DFT results

Formula, Symmetry, System, Method, Remark, Result, measured
HfTiV4H8, I-4, -, LAK, doubtful: it includes the strain energy of another functional's geometry, energy of mixing from HfV2H4 and TiV2H4 in the I41/a structure 1.659 meV/atom, -
BaMn2As2, I4/mmm, -, AM05, not the ground state, calculated band gap 0.00 eV, "band gap = 0.86 eV (single crystal, infrared transmission)"
Pb3ZrTi2O9, Pmm2, -, LDA, -, lattice constant a 3.938 Å; lattice constant b 11.72 Å; lattice constant c 4.188 Å, -
GeSi3, R-3, -, GFN1-xTB (tight binding), -, volume 20.6 Å³ per atom, -
MgCd4Se5, R3m, "(11-20) surface plane, t_film = 8.7 Å", PET-OMat-S (machine-learned potential), -, surface energy 0.29 J/m², -
Sn2Ge3Si7, P3m1, "P substituting for Si (site 6 of 7), 14.3% P", LAK, -, density of states within about 0.4 eV of the Fermi level 0.140 states/eV per atom, -
Sb4Ga2Se6Te3, Cm, -, PBE+D3(BJ), -, volume 26.1 Å³ per atom, -
α-CsCl, Pm-3m, "(110) surface, 5.7 Å film", HSE06@PBE, -, calculated band gap 5.60 eV, bulk CsCl (Pm-3m): band gap = 8.3 eV
MgPbO2, P4/nmm, "(100) surface plane, t_film = 4.0 Å", HSE06@PBE, -, calculated smallest direct gap 2.819 eV, -
Mg3Cu3Ag2, C222, -, EAM (force field), -, volume 17.1 Å³ per atom, -
Au3In, Pmmn, "(100) surface plane, t_film = 4.7 Å", r2SCAN, -, work function 4.62 eV, -
half-Heusler ScAuSn, F-43m, "(110) surface, 6.9 Å film", PBE, -, work function 4.26 eV, -
Al10As2Sb3P5, Pm, -, PBEsol, -, density 3.342 g/cm³; mean distance to the nearest neighbour 2.427 Å; lattice constant a 6.997 Å; lattice constant b 4.050 Å; lattice constant c 16.64 Å; β of the conventional cell 98.05 °, -
PbGe, F-43m, "neutral missing Pb atom, 32-atom host supercell", PBEsol, -, mean outward shift of the defect site's first shell of neighbours -0.899 Å; largest shift of a host atom 0.899 Å, -
AlGa3As4, Cm, "(010) surface plane, t_film = 7.9 Å", PBEsol, -, ionization potential 5.23 eV, -
Fe3Co, -, "(010)-cut slab, ~8 Å slab cut parallel to the {110} planes of the cubic parent structure", LDA, -, density of states within about 0.2 eV of the Fermi level 0.962 states/eV per atom; spin polarisation near the Fermi level -47.83 %; largest spin moment on one atom 2.749 μB, -